DFT results

HSE06 run on B3GaN2P2, isolated sheet, in-plane uniaxial ε = -2%, ⊥ shortest lattice translation (remark: doubtful: the cell may not be fully relaxed) finished: theoretical energy band gap = 2.60 eV
PBEsol run on SrCoCuZn (R3m), on the lattice of SrPdCuZn finished: theoretical energy band gap = 0.00 eV
PBEsol+DMFT run on Ge2MnTe4 (R-3m) finished: theoretical energy band gap = 0.00 eV
EV93 run on rhombohedral C12H12CrO6 (R3, rhombohedral), external pressure of 1 GPa finished: theoretical energy band gap = 3.31 eV
HSE06+D3 run on monoclinic C28H16N2 (C2/c, monoclinic), external pressure of 6 GPa finished: theoretical energy band gap = 1.92 eV
r2SCAN+rVV10 run on orthorhombic B3InN2P2 (Pmm2, orthorhombic), under biaxial strain of -3% in the (010) plane finished: theoretical energy band gap = 0.00 eV
HSE06 run on tetragonal AgBa2F2LiTe2 (P-4m2, tetragonal), sheared by +4.5% between the [001] and [100] axes finished: theoretical energy band gap = 2.92 eV
HSE06+D3(BJ) run on trigonal S2Se2Te2W3 (P3m1, trigonal), under biaxial strain of -1% in the (0001) plane finished: theoretical energy band gap = 0.30 eV
mBEEF run on tetragonal O2Ta (I41/a, tetragonal), sheared by +4.5% between the [110] and [001] axes finished: theoretical energy band gap = 0.56 eV [experiment: O2Ta (P42/mnm): band gap = 0.3 eV (film, spectroscopic ellipsometry)]
HSE06 run on rhombohedral Al4C3, sheared by +2.25% between the [0001] and [11-20] axes finished: theoretical energy band gap = 2.13 eV [experiment: unstrained Al4C3 (R-3m): band gap = 2.3 eV (single crystal, optical absorption)]
HSE06 run on monoclinic F3Mn (C2/c, monoclinic), AFM ↑↑↓↓ finished: theoretical energy band gap = 1.48 eV
HSE06 run on tetragonal CuS2Sc (P-4m2, tetragonal) finished: theoretical energy band gap = 2.41 eV [experiment: CuS2Sc (P3m1): band gap = 2.05 eV (powder, diffuse reflection spectroscopy)]
HSE06 run on trigonal Al4As5BiIn2 (P3m1, trigonal) finished: theoretical energy band gap = 0.49 eV
WC run on monoclinic As3CuGe2 (Cc, monoclinic), external pressure of 1 GPa finished: theoretical energy band gap = 0.00 eV
HSE06+D3 run on triclinic C10H4N2S2 (P-1, triclinic), under biaxial strain of -1% in the (010) plane finished: theoretical energy band gap = 2.64 eV
M05-2X run on monoclinic Hf2S5SeTi (Cm, monoclinic) finished: theoretical energy band gap = 3.55 eV
PBEsol run on V2Ta2Mo3 (C2/m) finished: theoretical energy band gap = 0.00 eV
AM05 run on tetragonal BrCl5Rb2Ti (I4mm, tetragonal), under uniaxial strain of +1.5% in the [110] direction finished: theoretical energy band gap = 1.82 eV
BLYP run on monoclinic Li2ScTe4Y (P2/m, monoclinic) finished: theoretical energy band gap = 0.81 eV
AM05 run on rhombohedral Cd3HgS4 (R3m, rhombohedral) finished: theoretical energy band gap = 0.73 eV
HSE06 run on trigonal CdSe4Te2Zn5 (P31m, trigonal) finished: theoretical energy band gap = 1.89 eV
HSE06+D3(BJ) run on monoclinic C8H18N2O4 (C2/m, monoclinic), external pressure of 2 GPa finished: theoretical energy band gap = 6.77 eV
GW (G0W0 from HSE06) run on monoclinic HfS3SeTi (Cm, monoclinic), sheared by +1.8% between the [001] and [010] axes finished: theoretical energy band gap = 1.18 eV
HSE06 run on L12 Fe3Ga (Pm-3m), spins up-up-down finished: theoretical energy band gap = 0.00 eV